GaInN2 (R-3m, rhombohedral) by HSE06@PBE → theoretical Eg^dir 1.657 eV; vs lab value: In0.5Ga0.5N (alloy, wurtzite, P63mc): band gap = 1.75 eV (film, 295 K, optical absorption)
SrV2O6 (Fm-3m, cubic) by r2SCAN → ρ_calc 4.532 g cm⁻³, average distance from each atom to its closest neighbor 1.956 Å, lattice parameter a 7.479 Å, Sr-site bond length averaged over the 12 nearest neighbours 2.644 Å
SrMg2Bi2 (P-3m1) by PBEsol → volume per atom 31.4 Å³/atom
Ni3Al2 (P4/mmm, tetragonal) by PBEsol → N(E) within ~0.2 eV of EF 0.653 states/eV per atom, spin polarization near the Fermi level -9.62 %, maximum local spin moment 0.179 μ_B